Crystal  Symmetry  Case  Functional  Remark  Result  experiment
PdSr$_3$Ba$_2$  C2/m  -  WC  -  electronic DOS in a window of about ±0.4 eV centered on the Fermi energy 0.869 states/eV per atom  -
Hg2Zn3Se5  R3m  -  PET-MAD-S 1.6 (machine-learned potential)  -  volume per atom 25.4 Å³/atom  -
Pd$_4$CoFeTa$_2$  Cmmm  -  LDA  doubtful: it includes the strain energy of another functional's geometry  E$_{form}$ -0.30 eV atom⁻¹  -
BiFe$_2$SbO$_8$  Immm  -  HSE06  not the ground state  aggregate shear-wave velocity V$_S$ 3.691 km/s; Debye temperature Θ$_D$ from the average sound velocity 543.6 K  -
In3Al2P4N  Imm2  -  PBEsol  -  wavenumber of the lowest-lying optical phonon at the Brillouin zone centre (negative if imaginary) 52.85 cm-1  -
B7N5As2  I-4m2  on the lattice of B7N5P2  HSE06  -  calculated minimum direct band gap 0.999 eV  -
wurtzite aluminum arsenide  -  at p = 1 GPa  HSE03  -  calculated minimum direct band gap 2.393 eV  AlAs (F-43m) at ambient pressure: smallest direct gap = 3.1 eV (300 K, at Gamma)
Pd$_2$La$_2$GeAs  P$\bar{6}$m2  at p = 1 GPa  HSEsol+SOC  -  volume per atom 21.9 Å³/atom  -
Ca2Ag  I4/mmm  -  PET-OMAD-S (machine-learned potential)  -  wavenumber of the lowest-lying optical phonon at the Brillouin zone centre (negative if imaginary) 108.9 cm-1  -
RhZrHf$_2$  P4/mmm  -  HSE06  -  volume per atom 19.9 Å³/atom  -
Ge$_9$Sn$_5$  R3m  -  PET-OMAD-S (machine-learned potential)  -  volume per atom 26.9 Å³/atom  -
ZrGaSi2  I4/mmm  -  PBEsol  -  E$_{form}$ -0.39 eV atom⁻¹  -
AuLaSrS$_3$  Cmcm  using the SrYAuS$_3$ cell parameters  r2SCAN  without LO-TO splitting  highest phonon wavenumber at q = 0 (without LO–TO splitting) 302 cm-1  -
ZrTaCN  P6$_3$mc  using the TaNbCN cell parameters  PBEsol  -  calculated energy gap 0.00 eV  -
Mg$_2$STe  I$\bar{4}$2d  -  PBEsol  -  wavenumber of the lowest-lying optical phonon at the Brillouin zone centre (negative if imaginary) 63.41 cm-1; average κ$_L$ at room temperature 6.390 W m-1 K-1; basal-plane (⊥ c) lattice thermal conductivity at room temperature 6.482 W m-1 K-1; c-axis lattice thermal conductivity at room temperature 6.207 W m-1 K-1; average lattice thermal conductivity of the isotopically pure crystal at room temperature 6.595 W m-1 K-1  -
tungsten  P6/mmm  -  HSE06  -  volume per atom 16.2 Å³/atom  W (Im-3m): volume = 15.85 Å³/atom (diffraction)
ScIn2GaN4  C2/m  -1.5% biaxial strain in the (010) plane  HSE06  -  calculated energy gap 2.11 eV  -
Zn4SnS5  I4/mmm  -  HSE06  -  calculated energy gap 0.00 eV  -
Sn$_3$GaAu$_4$Mg$_4$  P$\bar{4}$3m  using the Mg$_4$Au$_4$Al$_3$Ga cell parameters  r2SCAN  -  avg. NN distance r$_{NN}$ 2.657 Å; mean distance between the tin site and the 4 closest atoms 2.706 Å  -
LaPrSc2Pt4Zn2  C222  -  r2SCAN  -  calculated energy gap 0.00 eV  -
Ga$_2$SrSe$_2$Te$_2$  Cccm  -  HISS  -  bulk elastic modulus 30 GPa  -
PbAg$_2$SrCl$_6$  R$\bar{3}$  at p = 3 GPa  PET-OMat-S (machine-learned potential)  -  volume per atom 26.9 Å³/atom  -
Zn$_2$CdRb$_2$O$_4$  C2/m  -  HSE06  -  volume per atom 16.3 Å³/atom  -
InGaAl2N3As  Pm  -  OFR2  -  electronic DOS in a window of about ±0.2 eV centered on the Fermi energy 0.106 states/eV per atom  -
Ga$_2$AlCd$_3$Ir$_6$  Cmmm  -  PET-OMat-S (machine-learned potential)  -  bulk elastic modulus 182 GPa  -
A15 V$_3$Ge  Pm$\bar{3}$n  +2.4% [110] uniaxial strain, lateral dimensions fixed  HSE06  -  electronic DOS in a window of about ±0.2 eV centered on the Fermi energy 0.854 states/eV per atom; total energy per atom referenced to zero strain 5.382 meV/atom; applied uniaxial stress (σ > 0 for tension) 6.703 GPa  -
Zn$_2$CdMg$_2$S$_5$  I$\bar{4}$m2  -  PBEsol  -  total (electronic + ionic) dielectric constant 8.2  -
AgPt$_6$Sb  Fm$\bar{3}$m  using the Pt$_6$CuSb cell parameters  r2SCAN  -  wavenumber of the lowest-lying optical phonon at the Brillouin zone centre (negative if imaginary) 30.13 cm-1  -
Au$_2$CaGeS$_4$  I222  using the CaAg$_2$GeS$_4$ cell parameters  HSE06  without LO-TO splitting  highest phonon wavenumber at q = 0 (without LO–TO splitting) 389 cm-1  -
MgCaSrP$_2$  Cmc2$_1$  -  EV93  -  harmonic mean of the directional hole effective masses 0.582 mₑ  -
Ba$_2$CN$_2$Br$_2$  C2/m  biaxial ε$_∥$ = -1.5%, (001) plane  PBEsol  -  volume per atom 25.6 Å³/atom  -
Ga$_2$Cu$_2$CaBa  P$\bar{3}$m1  -  vdW-DF3-opt1  -  electronic DOS in a window of about ±0.2 eV centered on the Fermi energy 0.816 states/eV per atom  -